TaTiPb2O6 (P4/mmm) by DFT (LDA) => formation energy -2.53 eV atom⁻¹
iron trifluoride (FeF3) (Pm-3m) by HSEsol => max. atomic spin moment m_s 4.422 Bohr magnetons [measured: FeF3 (Fd-3m): ordered moment = 3.32 μB (for Fe, by neutron scattering)]
yttrium tantalate (YTaO4) (P2_1), [001], [010] shear strain component = +3.38% by PET-MAD-S 1.6+D3(BJ) (machine-learned potential) => strain energy E_s 3.174 meV atom⁻¹, τ 2.610 GPa
Zr2InC MAX phase (P63/mmc), +3% biaxial strain in the (0001) plane by MACE-MPA-0 (machine-learned potential) => strain energy E_s 24.79 meV atom⁻¹, direction-averaged in-plane stress σ_ip (positive for tension) 6.738 GPa